| Formula | Space group | Theory | Volume [Å³ per atom] | observed |
|---|---|---|---|---|
| GaN | - | r2SCAN+D3(BJ) | 11.3 | volume = 11.52 Å³/atom (diffraction) |
| Sc4In2Al3GaN10 | Cm | SevenNet-l3i5 (machine-learned potential) | 10.8 | - |